Simulation summary

According to r²SCAN, Ga3N2P in P3m1 has an energy of formation of -0.38 eV per atom. At the GFN1-xTB (tight binding) level, Al3PAs2 in I-4m2 shows a lowest optical phonon at the zone centre (negative if imaginary) of 62.26 cm⁻¹. According to MACE-MPA-0 (machine-learned potential), wurtzite aluminium antimonide (-2.4% biaxial strain parallel to (11-20)) has a volume of 29.1 Å³ per atom. Experiment gives unstrained AlSb (F-43m) a volume of 28.86 Å³/atom (diffraction). At the WC level, rhombohedral W2CSi in R-3m, rhombohedral (at p = 4.5 GPa) shows a density of states within about 0.2 eV of the Fermi level of 0.532 states/eV per atom and a mean Fermi velocity of 5.117 10⁵ m/s. At the GGA-PBEsol level, cubic Au2CoSn in Fm-3m, cubic shows an energy of formation of 0.22 eV per atom. According to HSE06@PBE, tetragonal HfSnSi2O8 in I-4m2, tetragonal (-1.2% biaxial strain parallel to (001)) has a calculated smallest direct gap of 4.561 eV. According to GGA-PBEsol, NiAuIn2 in P2/m (+1.5% biaxial strain in the (100) plane) has a lattice constant a of 5.488 Å, a lattice constant b of 4.546 Å, a lattice constant c of 9.442 Å, a density of 10.26 g/cm³, a mean distance to the nearest neighbour of 2.674 Å and a shortest distance from In to its first shell of neighbours of 2.640 Å. At the MACE-MPA-0 (machine-learned potential) level, monoclinic Y2GeSiO7 in Cm, monoclinic (+1% biaxial strain parallel to (001)) shows a volume of 14.1 Å³ per atom. At the GGA-PBE level, MnP-type FeP in Pnma (-3% biaxial strain in the (010) plane) shows a lattice constant a of 5.004 Å, a lattice constant b of 3.146 Å, a lattice constant c of 5.598 Å, a density of 6.543 g/cm³, a mean distance to the nearest neighbour of 2.192 Å and a shortest distance from P to its first shell of neighbours of 2.192 Å. In the lab, FeP (orthorhombic MnP-type, Pnma) shows a = 5.197, b = 3.099, c = 5.794 Å (300 K, Pnma setting, diffraction, on the paper's own axes). In the lab, unstrained FeP (MnP type, Pnma) shows a density of 6.07 g/cm³ (298 K). According to PET-MAD-S 1.6 (machine-learned potential), wurtzite GaN in P63mc has a shear modulus (Hill average) of 109.6 GPa, a Young's modulus (Hill average) of 275.4 GPa, an elastic constant C11 of 348.8 GPa, an elastic constant C12 of 126.9 GPa, an elastic constant C13 of 91.42 GPa and an elastic constant C33 of 381.0 GPa. Measurements on it find a shear modulus of 121 GPa (hexagonal, Voigt average of measured single-crystal stiffnesses), a Young's modulus of 294 GPa, a C11 of 390 GPa (298 K), a C12 of 145 GPa (wurtzite, single crystal, bulk), a C13 of 106 GPa (wurtzite) and a C33 of 398 GPa (single crystal, 300 K). According to GGA-PBE, rhombohedral InBP2 in R3m, rhombohedral has a volume of 18.5 Å³ per atom. At the GGA-PBE level, tetragonal MnAgAl2 in P4/mmm, tetragonal shows a net moment of 0.51 μB per atom. According to rev-vdW-DF2, trigonal MgGa2H8 in P-3m1, trigonal (remark: without LO-TO splitting) has a top optical phonon of 2020 cm⁻¹. At the SevenNet-l3i5 (machine-learned potential) level, tetragonal Ba2HgFeS4 in P4/mmm, tetragonal (+0.5% biaxial strain parallel to (110)) shows a volume of 29.8 Å³ per atom. According to GGA-PBEsol, calcium dicarbide-II in C2/c, monoclinic has a density of 2.274 g/cm³, a mean distance to the nearest neighbour of 1.687 Å, a lattice constant a of 6.530 Å, a lattice constant b of 4.086 Å, a lattice constant c of 7.300 Å and a β of the conventional cell of 106.0 °. Experiment gives it a density of 2.17 g/cm³ (II, X-ray density) and a = 6.6, b = 4.19, c = 7.31 Å (83 K, on the paper's own axes). At the LDA level, monoclinic ordered NiGe0.25Si0.75 in Pm, monoclinic shows a density of states within about 0.2 eV of the Fermi level of 0.300 states/eV per atom.